Calculated properties

- Zr2VCo2IrGeBi2 (space group Imm2): r²SCAN volumetric mass density 10.19 g/cc, signed distance to the hull of all other phases (positive above) 132 meV atom⁻¹, cohesive energy E$_c$ 4.96 eV/atom
- Na$_2$LiCaCuMo$_3$O$_{12}$ (space group Ibca): r²SCAN net magnetic moment μ 0.00 μB per atom
- Ta$_6$Co$_8$Be$_{15}$ (space group Fm$\bar{3}$m), (211) slab, spin-paired calculation: r²SCAN E$_{surf}$ 3.11 J m⁻²
- YZnAsO (space group P63mc): HSE calculated E$_{gap}$ 1.96 eV; vs experiment: YZnAsO (P4/nmm): band gap = 1.9 eV (optical)
- rocksalt HfC: GGA-PBEsol modulus of rigidity 191 GPa, modulus of elasticity 456 GPa; vs experiment: shear modulus = 193 GPa (polycrystal, 298 K, C/Hf 0.967, adjusted to zero porosity), Young's modulus = 410 GPa (ceramic)
- BiFeO$_4$ (space group Pnc2): r²SCAN+U V/N 11.9 Å³ per atom
- ordered K$_{0.5}$Li$_{0.5}$Sn (space group I4$_1$/acd): r²SCAN+rVV10 bulk modulus B 12 GPa
- Sr$_3$Bi$_2$Al$_2$O$_3$ (space group R32): HSE06 with spin-orbit coupling HSE06 spin splitting at the conduction band minimum 0.000 meV, linear spin-splitting coefficient at the conduction band minimum (HSE06) 0.01 eV Å, Rashba contribution to the spin texture at the conduction band edge (HSE06) 0.00 %, ΔE$_{valley}$ (VBM, HSE06) 0.000 meV, difference between the minimum direct gap and the fundamental gap (HSE06+SOC) 0.00 eV
- Cs3RbPtTe (space group Pmc21): r²SCAN+rVV10 formation enthalpy -0.65 eV/atom
- PrPdGa2 (space group Cmcm): r²SCAN volumetric mass density 8.14 g/cc, signed distance to the hull of all other phases (positive above) 45 meV atom⁻¹, DOS at the Fermi level 0.55 per eV per atom
- Pt$_2$In$_3$ (space group P$\bar{3}$m1), (01$\bar{1}$3) slab: r²SCAN E$_{surf}$ 0.85 J m⁻²
- Zn2GaPN4 (space group Pc): HSE minimum vertical separation between the two lowest conduction bands near the CBM (HSE06, up to 5 eV) 2.00 eV
- Ac$_3$InN (space group Pm$\bar{3}$m): r²SCAN net magnetic moment μ 0.00 μB per atom
- L12 Fe3Pt (space group Pm-3m): r²SCAN V/N 13.1 Å³ per atom; vs experiment: volume = 14.49 Å³/atom (diffraction)
- Ba3AuO4 (space group Cmmm): r²SCAN+rVV10 formation enthalpy -2.28 eV/atom
- Ge2TeSe (space group P63mc): r²SCAN volumetric mass density 5.36 g/cc, signed distance to the hull of all other phases (positive above) 16 meV atom⁻¹, cohesive energy E$_c$ 3.27 eV/atom
- LiCu$_2$Se$_2$ (space group P$\bar{4}$2$_1$m), slab: large: r²SCAN r²SCAN ΔE$_{ads}$(H) 0.24 eV, *CO adsorption energy ΔE from r2SCAN -0.89 eV
- ordered Hf$_{0.5}$Zr$_{0.5}$Ni$_3$ (space group P6$_3$/mmc): r²SCAN net magnetic moment μ 0.00 μB per atom
- HgSc2HfS6 (space group Imma): derived from HSE06, and from the study of doping limits (r²SCAN, against HSE06's band edges) Fermi energy range ΔE$_F$ between the two doping limits 0.41 eV
- NaCa$_3$TaO$_6$ (space group R$\bar{3}$c): r²SCAN V/N 13.0 Å³ per atom
- MnAg$_3$Sn$_4$ (space group P$\bar{3}$m1): r²SCAN volumetric mass density 7.84 g/cc, signed distance to the hull of all other phases (positive above) 95 meV atom⁻¹, cohesive energy E$_c$ 3.03 eV/atom, DOS at the Fermi level 0.38 per eV per atom
- V$_4$Si$_5$As$_3$ (space group P4mm): r²SCAN net magnetic moment μ 0.00 μB per atom
- Na$_2$Zn$_7$Sn$_2$As$_8$ (space group Pm): r²SCAN+rVV10 elongation of the Wulff shape 1.06, degree of flatness of the equilibrium particle shape 1.25, proportion of the equilibrium particle surface occupied by the dominant facet type 30 %, mean specific surface energy of the Wulff polyhedron 0.63 J m⁻², E$_{form}$ (5 nm NP) -0.162 eV/atom, sphericity of the Wulff shape 0.91
- YbTi8O6 (space group P2/m), (102) surface: r²SCAN workfunction 3.55 eV